Calculated properties

Calculations on PtSe2Br6 in P-1 with r2SCAN+rVV10 yield a mean atomic volume of 29.9 A^3/atom.
Calculations on manganese monouranate in Imma with GGA-PBE yield a mean atomic volume of 13.0 A^3/atom. Experimentally, MnUO4 (Imma) has a volume of 13.06 Å³/atom (diffraction).
Calculations on Sc4Hf3Os5 in P4/mmm with r²SCAN yield a mean atomic volume of 18.5 A^3/atom.
With r2SCAN+rVV10, we obtain for In3GaBr4 in Cmcm a mean atomic volume of 30.7 A^3/atom.
With r2SCAN+rVV10, we obtain for Y2Bi2Th3O12 in I4/mmm a mean atomic volume of 15.0 A^3/atom.
With r²SCAN, we obtain for Al2Ti2O7 in C2/m a mean atomic volume of 11.1 A^3/atom.
With HSEsol, we obtain for LiBiSe2 in Fd-3m a mean atomic volume of 23.4 A^3/atom.
With r²SCAN, we obtain for LaPtBe in I4_1md a mean atomic volume of 20.5 A^3/atom.
With r²SCAN, we obtain for KSi2N3 in Cmc21 a mean atomic volume of 11.2 A^3/atom.
With r²SCAN, we obtain for BaMnNH in P4/nmm a mean atomic volume of 15.6 A^3/atom.
With r2SCANh, we obtain for Y2PH3 in P-3m1 a mean atomic volume of 13.2 A^3/atom.
With HSE06, we obtain for TlCdO2Cl in C2/m a mean atomic volume of 18.5 A^3/atom.
Calculations on Pd3O4 in Pm-3n with r²SCAN yield a mean atomic volume of 12.3 A^3/atom.
Calculations on FeOs2O6 in P42/mnm with r²SCAN yield a mean atomic volume of 10.7 A^3/atom.
With GGA-PBEsol, we obtain for CsPbSb in Imm2 a mean atomic volume of 39.0 A^3/atom.
With r2SCAN+U, we obtain for Ba4Fe4O9 in Cmmm a mean atomic volume of 15.2 A^3/atom.